Crystal	Space group	Case	Method	Remark	Result	expt.
orthorhombic MoAg	Cmmm	-2.4% (100) biaxial strain	r²SCAN	-	DOS within ~0.2 eV of E_F 0.665 states/eV per atom; Fermi velocity averaged over the Fermi surface 6.016 10⁵ m/s; average in-plane stress (σ_xx + σ_yy)/2 (tensile > 0) -1.183 GPa	-
monoclinic PtAl4	C2/m	pressurized to 10 GPa	PBE	-	DOS within ~0.2 eV of E_F 0.310 states/eV per atom	-
WSiC2	P63mc	-2% biaxial strain in the (11-20) plane	PBEsol	-	DOS within ~0.2 eV of E_F 0.449 states/eV per atom; ΔE vs. the undeformed cell 13.92 meV/atom; average in-plane stress (σ_xx + σ_yy)/2 (tensile > 0) -9.684 GPa	-
L10 NiPt	P4/mmm	-	PBE	-	DOS within ~0.2 eV of E_F 1.473 states/eV per atom; Fermi velocity averaged over the Fermi surface 3.271 10⁵ m/s; spin polarisation in the vicinity of the Fermi level -52.83 %; maximum local spin moment 0.711 μB; orientationally averaged unscreened plasma frequency 6.907 eV; basal-plane Drude plasma energy ħω_p 7.043 eV	Ni0.5Pt0.5 (alloy, Fm-3m): ordered moment = 0.28 μB (for Ni, magnetic diffuse neutron scattering)
RhCo	P3m1	-	PBE	-	DOS within ~0.2 eV of E_F 1.264 states/eV per atom; Fermi velocity averaged over the Fermi surface 2.983 10⁵ m/s; spin polarisation in the vicinity of the Fermi level -10.19 %; maximum local spin moment 1.777 μB	-
hexagonal HfRuN2	P-6m2	-	r²SCAN	-	DOS within ~0.2 eV of E_F 1.066 states/eV per atom; Fermi velocity averaged over the Fermi surface 2.097 10⁵ m/s	-
MgSi2	R-3m	+0.8% uniaxial strain along [0001]	PBE	-	DOS within ~0.2 eV of E_F 0.267 states/eV per atom; Fermi velocity averaged over the Fermi surface 7.960 10⁵ m/s	-
Hf2MoCN2	P3m1	-1.5% biaxial strain in the (0001) plane, other dimensions held	PBE	-	DOS within ~0.2 eV of E_F 0.327 states/eV per atom; ΔE vs. the undeformed cell 9.424 meV/atom; average in-plane stress (σ_xx + σ_yy)/2 (tensile > 0) -9.107 GPa	-
trigonal Ti3Nb3C4	P3m1	-	r²SCAN	-	DOS within ~0.2 eV of E_F 0.652 states/eV per atom	-
TaRuRhAl	P4mm	on the lattice of TaRuCoAl	r²SCAN	-	DOS within ~0.2 eV of E_F 0.624 states/eV per atom; Fermi velocity averaged over the Fermi surface 3.397 10⁵ m/s	-
cubic GaSn3	Fm-3m	lattice fixed to that of GaPb3	PBE	doubtful	DOS within ~0.2 eV of E_F 0.717 states/eV per atom; Fermi velocity averaged over the Fermi surface 8.597 10⁵ m/s	-
monoclinic Cr3RuAs4	P2/m	-	rev-vdW-DF2	-	DOS within ~0.2 eV of E_F 0.643 states/eV per atom; spin polarisation in the vicinity of the Fermi level 7.28 %; maximum local spin moment 2.602 μB	-
orthorhombic Ta2WMoC4	Amm2	-	PBEsol	-	DOS within ~0.2 eV of E_F 0.617 states/eV per atom; Voigt–Reuss–Hill shear modulus 200.1 GPa; isotropic Young's modulus in the Voigt–Reuss–Hill (VRH) scheme 502.8 GPa; Poisson's ratio (Hill) 0.257; longitudinal sound velocity v_l (polycrystalline) 6.774 km s⁻¹; aggregate shear-wave velocity V_S 3.876 km s⁻¹	-
Rh	-	-	PBEsol	-	DOS within ~0.2 eV of E_F 1.267 states/eV per atom; Fermi velocity averaged over the Fermi surface 6.201 10⁵ m/s; Voigt–Reuss–Hill shear modulus 175.9 GPa; isotropic Young's modulus in the Voigt–Reuss–Hill (VRH) scheme 440.8 GPa; elastic stiffness constant C11 472.7 GPa; elastic stiffness constant C12 209.5 GPa	shear modulus = 147 GPa (fcc, 298 K, annealed), Young's modulus = 379 GPa (fcc, 293 K), C11 = 413 GPa (single crystal), C12 = 194 GPa (single crystal)
orthorhombic Ru7Co	Pmmm	-	PBEsol	-	DOS within ~0.2 eV of E_F 1.176 states/eV per atom; spin polarisation in the vicinity of the Fermi level -6.87 %; maximum local spin moment 1.238 μB	-
tetragonal InAl2	I4/mmm	-	LAK	-	DOS within ~0.2 eV of E_F 0.371 states/eV per atom; Fermi velocity averaged over the Fermi surface 13.35 10⁵ m/s	-